* Sr2Pt4ZnSi3 [P-4m2, tetragonal], (112) surface: r2SCAN surface energy γ 0.9 J/m²
* columbite-type MgNb2O6: r2SCAN (remark: without LO-TO splitting) highest Γ-point phonon frequency 907 cm^-1 [experiment: MgNb2O6 (Pbcn): highest zone-centre phonon = 906.8 cm⁻¹ (powder, doped, Raman)]
* NbO(AsO4) [Cc, monoclinic], (110) surface: r2SCAN surface energy γ 1.0 J/m²
* Ti3MoAl2 [P-3m1, trigonal]: r2SCAN calculated bandgap energy 0.0 eV
* PbTaS2 [P6_3/mmc, hexagonal]: r²SCAN, from the optical spectrum conduction-electron plasma energy 4.70 eV
* NaAuIn2 [Cmcm]: optB86b-vdW net magnetization 0.0 μB per atom
* Zn3BeTe4 [P-43m, cubic]: r²SCAN+rVV10 net magnetization 0.0 μB per atom
* CrVO4-type VPO4 [Cmcm]: r²SCAN+U phonon mean free path at 50% cumulative lattice thermal conductivity at 300 K (BTE, r2SCAN+U) 45.6 nm, r2SCAN+U BTE 4ph share of heat-carrying phonon scattering at T = 300 K 3.5 %
* Hf2AsTe2 [R-3m, rhombohedral]: r2SCAN calculated bandgap energy 0.0 eV
* Sr2AsCl [R-3m, rhombohedral]: r²SCAN+rVV10 calculated bandgap energy 1.6 eV
* vaterite-type ErBO3 [C2/c, monoclinic]: HSE06 (remark: 4f levels left out) calculated direct band gap 7.51 eV
* Pd12Te [R-3, rhombohedral], (4-3-11) surface: PBEsol electron work function 5.2 eV
* Cu23Sn6 [Fm-3m]: r2SCAN calculated bandgap energy 0.0 eV
* ErAgTe2 [P3m1, trigonal]: r²SCAN+rVV10 formation energy per atom -1.0 eV per atom
* spinel MgV2O4 [Fd-3m]: r2SCAN D_calc 4.27 g/cm³, decomposition energy (negative if stable) -20 meV per atom, cohesive energy Ec 5.97 eV per atom [experiment: density = 4.246 g/cm³ (spinel, X-ray density)]
* MnSb3 [Im-3, cubic], j: 0.3, double counting: fixed, bands: r2scan, kelvin: 600: r²SCAN+DMFT at 600 K with J = 0.3 eV and a fixed double counting, paramagnetic, with an assumed rate for phonons DMFT-calculated dc resistivity in the PM phase at 600 K 405 uOhm cm, thermopower S (DMFT, PM phase, 600 K) 7.2 μV/K
* Ta2W [I4/mmm, tetragonal]: r2SCAN bandwidth of hyperbolic dispersion 0.00 eV, C* 1, CIE L* 76, a* value 1, b* value 1, smallest principal value of ħω_p 5.94 eV
* Al9Si2O16(BO3) [Pmn2_1, orthorhombic]: r²SCAN0 formation energy per atom -3.3 eV per atom
* Fe3Pd13 [Amm2], (111) surface: r2SCAN surface energy γ 1.6 J/m²
* Mo2OsB2 [Pnnm, orthorhombic]: r2SCAN net magnetization 0.0 μB per atom
* La2SnO [P4/nmm, tetragonal]: r2SCAN bulk modulus 68 GPa
* B2 ScCd [Pm-3m]: r2SCAN modulus of rigidity 37 GPa, modulus of elasticity 96 GPa
* Mg3IrO6 [R-3]: Boltzmann equation in r²SCAN coherence fraction κC/(κP + κC) at 300 K from r2SCAN BTE calculations 11.26 %, r2SCAN average phonon linewidth-to-frequency ratio at 300 K 2.5 %
* Cd4ZnS5 [R3m]: HSE06+D3 calculated direct band gap 2.28 eV, calculated band gap with SOC 2.26 eV, D_calc 4.79 g/cm³, decomposition energy (negative if stable) 20 meV per atom